{"compound": "SnO2", "space_group": "P3221", "method": "PBEsol+D3", "computed band gap [eV]": 1.76, "experimental value": "SnO2 (P42/mnm): band gap = 3.6 eV (bulk)"}
{"compound": "rhombohedral La5YO9", "space_group": "R3", "system": "+2.4% (0001) biaxial strain", "method": "HSE06@PBE", "computed band gap [eV]": 5.42}
{"compound": "hexagonal HfV", "space_group": "P-6m2", "system": "lattice parameters set to TiV values", "method": "DFT-PBEsol", "computed band gap [eV]": 0.00}
{"compound": "trigonal CrMoN2", "space_group": "P-3m1", "system": "under biaxial strain of -2.25% in the (11-20) plane, other dimensions fixed", "method": "optB88-vdW", "remark": "doubtful", "computed band gap [eV]": 0.00}
{"compound": "cubic FePtPd2", "space_group": "Fm-3m", "system": "under 8 GPa pressure", "method": "DFT-PBEsol", "computed band gap [eV]": 0.00}
{"compound": "Sn2GeSi", "space_group": "P-4m2", "system": "+1% uniaxial strain along [110]", "method": "PBE0", "computed band gap [eV]": 1.17}
{"compound": "rock-salt InN", "space_group": "Fm-3m", "method": "DFT-PBE", "remark": "doubtful: the gap is so narrow that the bands may be crossed or inverted", "computed band gap [eV]": 0.08, "experimental value": "InN (wurtzite, P63mc): band gap = 0.7 eV (298 K, approximate)"}
{"compound": "orthorhombic Cd2ZnSe3", "space_group": "Imm2", "method": "DFT-PBEsol", "computed band gap [eV]": 0.62, "experimental value": "Cd2ZnSe3 (alloy, P63mc): band gap = 1.99 eV (295 K, photoluminescence)"}
{"compound": "monoclinic ordered Si0.5Ge0.375Sn0.125", "space_group": "Pm", "system": "+1.5% (100) biaxial strain", "method": "GFN1-xTB (tight binding)", "computed band gap [eV]": 0.00}
{"compound": "Zr4Cr2C3N3", "space_group": "P4mm", "system": "spins alternating (100) planes", "method": "SCAN", "computed band gap [eV]": 0.00}
{"compound": "orthorhombic Ta6NbC7", "space_group": "Immm", "system": "under biaxial strain of +1% in the (001) plane, other dimensions fixed", "method": "DFT-PBEsol", "computed band gap [eV]": 0.00}
{"compound": "rhombohedral TiSiCSn", "space_group": "R3m", "method": "SCAN", "computed band gap [eV]": 0.00}